According to HSE03+SOC, a (010) slab of monoclinic Zn2PbCs2S4 (#12) (film thickness 6.1 Å) (remark: doubtful: it includes the strain energy of another functional's geometry) has a surface energy of 0.36 J/m2.
According to mBEEF, a (100) slab of tetragonal InCu3 (#139) (film thickness 7.6 Å) (remark: doubtful: it includes the strain energy of another functional's geometry) has a surface energy of 1.10 J/m2.
At the optB88-vdW level, a (010) slab of orthorhombic ZnMgSe2 (#33) (film thickness 8.2 Å) (remark: doubtful: it includes the strain energy of another functional's geometry) shows a surface energy of 0.53 J/m2.
At the r2SCAN+rVV10 level, a (11-20) slab of rhombohedral Al3Cu2Ni2 (#160) (film thickness 6.7 Å) shows a calculated band gap of 0.00 eV.
According to DFT (PBEsol), a neutral In-on-Au antisite in Pd2Au3AgIn3 (P-62m) (27-atom cell) has a density of states within about 0.4 eV of the Fermi level of 0.335 states/eV per atom.
According to DFT (LDA), a (11-20) slab of rhombohedral CoTi3S6 (#148) (film thickness 5.7 Å) has a work function of 5.34 eV.
At the DFT (r2SCAN) level, Zn replacing Si in tetragonal La2CaSi2 (#127) (1-in-12 replacement) shows a density of states within about 0.4 eV of the Fermi level of 0.534 states/eV per atom.
At the SOGGA level, Se replacing Si (site 1 of 2) in beta-B3Si (1-in-16 replacement) shows a calculated widest gap near the Fermi level of 0.945 eV and a calculated gap between filled and empty levels of 0.945 eV. Measurements on undoped B3Si (Imma) find a band gap of 2.0 eV (diffuse reflectance).
At the r2SCAN+D3(BJ) level, a neutral native Pd interstitial in trigonal Zn3PdY3Si2 (#157) (27-atom supercell, elemental reference states) shows a formation energy of 1.34 eV.
According to DFT (PBEsol), tetragonal Pd9Nb2Sb (#123) has a density of states within about 0.4 eV of the Fermi level of 0.717 states/eV per atom.
At the DFT (PBEsol) level, Zn substituting for Au (next to 2 Si) in Ba2Au3Si (Pmm2) (1 in 12) shows a density of states within about 0.4 eV of the Fermi level of 0.555 states/eV per atom.
At the hybrid DFT (HSE06) level, a (010) slab of orthorhombic Al5Pd2Ba (#71) (film thickness 14.6 Å) shows a density of states within about 0.2 eV of the Fermi level of 0.298 states/eV per atom.